Computed values

Calculations on a sheet of ScSbSe2Te (+0.5% biaxial strain in its plane) with RPBE yield a strain energy per atom of 0.313 meV per atom and an average in-plane stress (tensile positive) of 0.426 N/m.
Calculations on In₇P₆As (space group R3m, no. 160) (+1.6% isotropic strain within the (0001) plane) with DFT-PBEsol yield a (0001) out-of-plane strain of -0.948 %.
Calculations on MoCoSiGe (space group Pmm2, no. 25) with PET-OMat-S (machine-learned potential) yield a bulk modulus K of 178 GPa.
With DFT-PBEsol, we obtain for β-diantimony tetroxide (space group C2/c, no. 15) an atomic volume of 13 A^3/atom. In the lab, SbO2 (C2/c) shows a volume of 12.66 Å³/atom (diffraction).